Simulation summary

We ran B3LYP on Bi₅GaO₂₁Si₆ (P1) and found that its theoretical smallest direct band-gap energy Eg,dir is 5.14 eV, its density is 5.81 g/cm^3 and its formation energy ΔEcp relative to the most competing phases is 68 meV per atom.
When As₃Cs₅O₁₀ (C2/c) is calculated with HSE06 hybrid DFT, the theoretical smallest direct band-gap energy Eg,dir is 5.40 eV.
When Ca₂DyNbO₆ (Pc) is calculated with HSE06 hybrid DFT (remark: 4f levels left out), the theoretical smallest direct band-gap energy Eg,dir is 5.51 eV.
When In5Al7S18 (P1) is calculated with HSE06 hybrid DFT, the theoretical smallest direct band-gap energy Eg,dir is 3.60 eV, the density is 3.14 g/cm^3 and the formation energy ΔEcp relative to the most competing phases is 4 meV per atom.
When As₂Be₃ (I4̄2d) is calculated with HSE06 hybrid DFT, the theoretical smallest direct band-gap energy Eg,dir is 1.10 eV, the theoretical Eg^SOC is 1.01 eV, the density is 4.01 g/cm^3 and the formation energy ΔEcp relative to the most competing phases is 25 meV per atom.
We ran HSE06 hybrid DFT on CdZnTe2 (I-42d) and found that its theoretical smallest direct band-gap energy Eg,dir is 1.81 eV and its theoretical Eg^SOC is 1.51 eV.
We ran HSE06 hybrid DFT on InLaSe₂ (R3̄m) and found that its theoretical smallest direct band-gap energy Eg,dir is 2.11 eV and its theoretical Eg^SOC is 1.42 eV.
We ran HSE06 hybrid DFT on AlAsMgTe (Pna2₁) and found that its theoretical smallest direct band-gap energy Eg,dir is 2.79 eV, its theoretical Eg^SOC is 2.60 eV, its density is 3.77 g/cm^3 and its formation energy ΔEcp relative to the most competing phases is 116 meV per atom.
We ran HSE06 hybrid DFT on MgB2C2 (Cmce) and found that its theoretical smallest direct band-gap energy Eg,dir is 2.01 eV.
When MgV₂O₆·2H₂O (C2/m) is calculated with HSE06 hybrid DFT, the theoretical smallest direct band-gap energy Eg,dir is 4.40 eV.
We ran r2SCAN+rVV10 on Cd₂CuS₄Tl (Pmn2₁) and found that its theoretical smallest direct band-gap energy Eg,dir is 0.12 eV.
We ran HSE06 hybrid DFT on CdZn2Be2S5 (P21) and found that its theoretical smallest direct band-gap energy Eg,dir is 3.98 eV.
When RbPaO3 (Pm-3m) is calculated with HSE06 hybrid DFT, the theoretical smallest direct band-gap energy Eg,dir is 5.26 eV.
When Mo₂O₁₄Ta₂W (P1̄) is calculated with HSE06 hybrid DFT, the theoretical smallest direct band-gap energy Eg,dir is 3.52 eV and the theoretical Eg^SOC is 3.40 eV.
When CaSnTe₂ (R3̄m) is calculated with r2SCAN meta-GGA, the theoretical smallest direct band-gap energy Eg,dir is 1.37 eV.
We ran HSE06 hybrid DFT on InTe (R3m) and found that its theoretical smallest direct band-gap energy Eg,dir is 1.02 eV and its theoretical Eg^SOC is 0.91 eV. Experimentally, InTe (I4/mcm) has a band gap of 0.22 eV (polycrystal, optical absorption). Experimentally, InTe (tetragonal TlSe-type, I4/mcm) has a band gap of 0.4 eV (77 K, scanning tunnelling spectroscopy).
When AuO₁₃P₅ (Pc) is calculated with HSE06 hybrid DFT, the theoretical smallest direct band-gap energy Eg,dir is 3.73 eV and the theoretical Eg^SOC is 3.58 eV.
When Sn3O2F2 (P21/m) is calculated with r2SCAN+rVV10, the theoretical smallest direct band-gap energy Eg,dir is 2.62 eV.
We ran HSE06 hybrid DFT on GaMgO₄Sc (P2/m) and found that its theoretical smallest direct band-gap energy Eg,dir is 4.95 eV.
We ran HSE06 hybrid DFT on BaO₄Pd₃ (Pm3̄n) and found that its theoretical smallest direct band-gap energy Eg,dir is 0.27 eV.
When AlFO (Pnma) is calculated with r2SCAN meta-GGA, the theoretical smallest direct band-gap energy Eg,dir is 6.60 eV.
We ran HSE06 hybrid DFT on pyrochlore Ca₂O₇Ta₂ and found that its theoretical smallest direct band-gap energy Eg,dir is 3.85 eV, its density is 6.48 g/cm^3 and its formation energy ΔEcp relative to the most competing phases is 14 meV per atom.
When Ba₄O₈TeV₂ (C2/m) is calculated with r2SCAN meta-GGA, the theoretical smallest direct band-gap energy Eg,dir is 1.89 eV.
We ran r2SCAN meta-GGA on As₄HgMg (C2) and found that its theoretical smallest direct band-gap energy Eg,dir is 1.20 eV.
We ran HSE06 hybrid DFT on MgN₂Si (R3̄m) and found that its theoretical smallest direct band-gap energy Eg,dir is 6.72 eV. Measurements on MgN2Si (Pna21) find a smallest direct gap of 6.35 eV (film, optical transmittance).
When SbSi₁₇Tl (P3m1) is calculated with r2SCAN meta-GGA, the theoretical smallest direct band-gap energy Eg,dir is 1.02 eV.
When BaNaO₆TaZr (P4/nmm) is calculated with HSE06 hybrid DFT, the theoretical smallest direct band-gap energy Eg,dir is 4.32 eV.
We ran HSE06 hybrid DFT on Mo2Te3Se (P63/mmc) and found that its theoretical smallest direct band-gap energy Eg,dir is 1.27 eV and its theoretical Eg^SOC is 1.16 eV.
We ran HSE06 hybrid DFT on MgHgO2 (R-3m) and found that its theoretical smallest direct band-gap energy Eg,dir is 3.65 eV and its theoretical Eg^SOC is 3.04 eV.
We ran HSE06 hybrid DFT on Al2SbAs (I-42d) and found that its theoretical smallest direct band-gap energy Eg,dir is 1.82 eV and its theoretical Eg^SOC is 1.68 eV.
We ran HSE06 hybrid DFT on Bi₂Cl₂CuO₄Y (I4̄m2) and found that its theoretical smallest direct band-gap energy Eg,dir is 2.09 eV, its theoretical Eg^SOC is 1.74 eV, its density is 6.75 g/cm^3 and its formation energy ΔEcp relative to the most competing phases is 1 meV per atom.
When GdLaO₆U (P2₁/m) is calculated with HSE06 hybrid DFT, the theoretical smallest direct band-gap energy Eg,dir is 3.36 eV.